Bi2InTe4 (R-3m) / MS-B86bl / density of states N(E) averaged over approximately EF ± 0.4 eV 0.330 states/eV per atom
Pd4Ti4Zn (I4/mmm) / r2SCAN+SOC / theoretical band gap Eg 0.00 eV
Ge2MnSc2(100) slab (P4/mbm), 9.8 Å thick / r2SCAN+rVV10 (remark: not the ground state; doubtful: it includes the strain energy of another functional's geometry) / surface energy 1.83 J m-2
CuSbTe (P2_13) / HSE06 / density of states N(E) averaged over approximately EF ± 0.4 eV 0.447 states/eV per atom
Rh2W(001) slab (I4_1/amd), 17.2 Å thick / r2SCAN / work function Φ 4.99 eV
Al4CoIrNi2 (I4mm) / PET-OMat-S (machine-learned potential) / lowest ω_opt(Γ) (< 0 if imaginary) 127.6 cm⁻¹
Ca3Si4Zn2(110) slab (C2/m), 7.7 Å thick / HSE06 (remark: doubtful: it includes the strain energy of another functional's geometry) / surface energy 0.95 J m-2
Rb2Hg2SnI4 (I4/mmm), (101) surface, 12.5 Å film / HSE06 / surface energy 0.07 J m-2
pyrochlore Lu2Ti2O7 (Fd-3m), W substituting for Ti, 1 in 8 / r2SCAN / lattice constant a 10.02 Å / ⟨dNN⟩ (dopant site, 6-fold coordination) 1.994 Å / atomic volume change ΔΩ/Ω0 0.677 %
ReB2-type RuB2 (P63/mmc), (11-20) surface, 8.7 Å film / PBEsol / density of states N(E) averaged over approximately EF ± 0.2 eV 0.304 states/eV per atom
AgNaSe4Y2 (P2/m), neutral selenium vacancy defect (next to 1 Ag, 2 Na and 3 Y), 32-atom supercell, referenced to the pure elements / r2SCAN+rVV10 / formation energy 3.62 eV
V2MoSi (Ama2), (110) surface, 5.8 Å film / r2SCAN+D3(BJ) / density of states N(E) averaged over approximately EF ± 0.2 eV 1.077 states/eV per atom
InO4W(010) slab (Cmmm), 10.5 Å thick / HSE06 / density of states N(E) averaged over approximately EF ± 0.2 eV 0.365 states/eV per atom
MoS2Se2W (Pmc2_1), two-dimensional structure, thickness of 2 layers / HSE06+D3(BJ) / theoretical band gap Eg 1.79 eV; vs experimental value: MoS2Se2W (alloy, P63/mmc): optical gap = 1.74 eV (nanostructure, UV-Vis absorbance)
Bi3STe2 (P-3m1) / MS-B86bl / theoretical electronic gap between occupied and empty levels 0.000 eV
H5Rb3Zn (I4/mcm), copper substitutional on zinc, substituted fraction x = 1/4 / HSE06 (remark: doubtful: the cell's symmetry or starting geometry may have kept it from a lower structure) / theoretical widest gap in the density of states around EF 2.732 eV / theoretical electronic gap between occupied and empty levels 1.485 eV
BiIn2SbTe6 (Cm), sulfur substitutional on tellurium (site 6 of 6), substituted fraction x = 1/18 / rVV10 / lattice constant a 7.600 Å / unit-cell edge length b 4.380 Å / c-axis length 20.19 Å / ⟨dNN⟩ (dopant site, 3-fold coordination) 2.649 Å / atomic volume change ΔΩ/Ω0 -1.449 %
AuMnZn2 (I-4m2), neutral antisite manganese on the zinc sublattice (site 2 of 2), 32-atom supercell, referenced to the pure elements / PET-OMat-S (machine-learned potential) / formation energy 0.54 eV
Fe4Ni(10-11) slab (R-3m), 4.2 Å thick / BEEF-vdW / total magnetic moment per atom 2.39 Bohr magnetons per atom
CuRhTi (I4mm), neutral titanium vacancy defect, 27-atom host supercell / r2SCAN / average outward displacement of the defect's nearest neighbors -0.030 Å / largest displacement of a host atom 0.073 Å
AgAuCuSn (P21/m) / r2SCAN / V/N 17.7 Å^3/atom
Ga2Ir(10-10) slab (P-62m), 12.3 Å thick / r2SCAN / surface energy 1.40 J m-2
GeO4Si (Pmmm) / HSE06 / theoretical widest gap in the density of states around EF 5.215 eV / theoretical electronic gap between occupied and empty levels 5.215 eV
InPd4Sb3 (Imm2) / r2SCAN+rVV10 / enthalpy of formation -0.48 eV atom⁻¹
Al5P2Sb3 (R3m) / r2SCAN / lattice constant a 4.168 Å / c-axis length 51.23 Å
Mg2Rh2Si (P4/mbm), neutral antisite magnesium on the silicon sublattice, 40-atom supercell, referenced to the pure elements / PBEsol / formation energy 1.38 eV
YTi6Sn4 (R-3m) / PET-OMat-S (machine-learned potential) / V/N 20.0 Å^3/atom
Sn2Sr5, film with its surfaces parallel to the (001) planes, ca. 8 Å thick, outermost tin exchanged for aluminum / HSEsol (remark: doubtful: this k-mesh is coarse for a metal) / work function Φ 2.90 eV
scheelite-type barium molybdate, nickel substitutional on molybdenum, substituted fraction x = 1/4 / PBEsol / energy of substitution 10.02 eV
Ca3HfN6Zr2(100) slab (C2/m), 14.1 Å thick / PBEsol / theoretical lowest direct band-gap energy E_dir 0.441 eV
Sr2SnO4 (strontium orthostannate) (Cmce), (110) slab, 10.4 Å thick / HSE06 / mean NN distance 2.129 Å / film thickness (nucleus to nucleus) 9.644 Å / shortest interatomic distance d_min 1.969 Å
AuSnSb (Pbca) / PBEsol / density of states N(E) averaged over approximately EF ± 0.4 eV 0.306 states/eV per atom